Calculated properties

Compound & Symmetry & Case & observed & Method & Result \\
\hline
MnP-type nickel monosilicide & - & - & a = 5.186, b = 3.331, c = 5.625 Å (powder X-ray diffraction, on the paper's own axes), density = 5.92 g/cm³ (orthorhombic, theoretical density) & GGA-PBEsol & length of lattice vector a 5.113 angstrom; b lattice parameter 3.355 angstrom; unit-cell parameter c 5.503 angstrom; density 6.105 g/cm^3; mean nearest-neighbor separation 2.264 angstrom; min. internuclear distance 2.264 angstrom \\
delta-molybdenum mononitride & P6$_3$mc, No. 186 & O$_\text{N}$ defect (site 2 of 2), dopant: O, 12.5% & - & GGA-PBEsol & length of lattice vector a 5.668 angstrom; unit-cell parameter c 5.667 angstrom; avg. dopant–NN distance (6 neighbors) 2.216 angstrom; volume change per atom 0.343 % \\
intermetallic Co$_3$Ni$_4$Cu$_3$ & P3m1, No. 156 & - & - & GGA-PBEsol & length of lattice vector a 2.467 angstrom; unit-cell parameter c 20.22 angstrom \\
ZrAg & R-3m & Hf substituting for Zr, 1 in 16 & - & r²SCAN & length of lattice vector a 3.000 angstrom; unit-cell parameter c 15.36 angstrom; avg. dopant–NN distance (12 neighbors) 3.035 angstrom; volume change per atom -0.098 % \\